Compound & Space group & System & Functional & Remark & Result & observed \\
\hline
HfTiO4 & C2/m & (100) surface, 10.0 Å film & DFT-r2SCAN & doubtful: it includes the strain energy of another functional's geometry & surface energy per unit area 1.4 J/m² & - \\
tetragonal Fe$_{6}$AlAsN$_{2}$ & I$\bar{4}$2m, #121 & - & DFT-PBE & - & formation enthalpy -0.2 eV atom⁻¹ & - \\
rhombohedral ZrNbC$_{2}$ & R$\bar{3}$m, #166 & neutral Zr vacancy (V$_\text{Zr}$), periodic cell with 28 atoms & DFT (LDA) & - & density of states within about 0.4 eV of the Fermi energy 0.271 states/eV per atom & - \\
2H-carborundum(10$\bar{1}$0) surface & - & d$_{slab}$ = 5.4 Å, hydrogen termination & HSE06@PBE & - & ionisation energy 5.7 eV & - \\
monoclinic Ti$_{2}$N$_{2}$O(010) surface & Cc, #9 & film thickness 10.2 Å & DFT (LDA) & doubtful: it includes the strain energy of another functional's geometry & surface energy per unit area 1.6 J/m² & - \\
InGa7Se8 & P3m1 & neutral Ga vacancy (site 4 of 7), 48-atom cell & DFT (LDA) & - & computed electronic gap between occupied and empty levels 0.000 eV & - \\
tantalum(IV) carbide (TaC) & - & (110) thin film, thickness: approx. 10 Å & WC & - & density of states within about 0.2 eV of the Fermi energy 0.378 states/eV per atom & - \\
L10 NiFe(110) surface & P4/mmm, #123 & film thickness 8.7 Å & RPBE & doubtful: it includes the strain energy of another functional's geometry & surface energy per unit area 2.0 J/m² & - \\
scheelite-type bismuth orthoarsenate(001) surface & - & film thickness 8.9 Å & DFT-PBE & - & ionisation energy 7.3 eV & - \\
rhombohedral calcium subnitride (Ca$_{2}$N) & R$\bar{3}$m, #166 & (11$\bar{2}$0) surface plane, film thickness 3.6 Å & DFT (LDA) & - & computed bandgap 0.0 eV & - \\
orthorhombic IrRh$_{2}$Al$_{3}$ & Cmmm, #65 & neutral C interstitial (C$_\text{i}$), 24-atom cell, μ$_{i}$ = μ$_{i}$(pure element) & DFT-PBE & doubtful: it includes the strain energy of another functional's geometry & defect formation enthalpy ΔH$_{f}$ 5.1 eV & - \\
rhombohedral Ga$_{3}$AlO$_{6}$ & R3, #146 & - & mBJ & - & computed bandgap 5.0 eV & Al0.5Ga1.5O3 (alloy, monoclinic beta, C2/m): band gap 5.15 eV (film, XPS energy loss onset) \\
rhombohedral dithallium oxide (Tl$_{2}$O) & R$\bar{3}$m, #166 & isolated sheet, layer number N = 1 & PBE+D3 & - & conduction band minimum below the vacuum level 3.8 eV & - \\
monoclinic molybdenum diarsenide (MoAs$_{2}$) & C2/m, #12 & (100) surface plane, film thickness 15.8 Å & DFT-PBEsol & - & workfunction 4.5 eV & - \\
cubic magnesium monoxide (MgO) & Fm$\bar{3}$m, #225 & - & r2SCAN+rVV10 & - & cell parameter a 4.185 Å & a = 4.2 Å (fcc) \\
cubic Cu$_{3}$AgCl$_{4}$ & P$\bar{4}$3m, #215 & - & DFT-PBE & - & CBM effective mass 0.21 m0 & - \\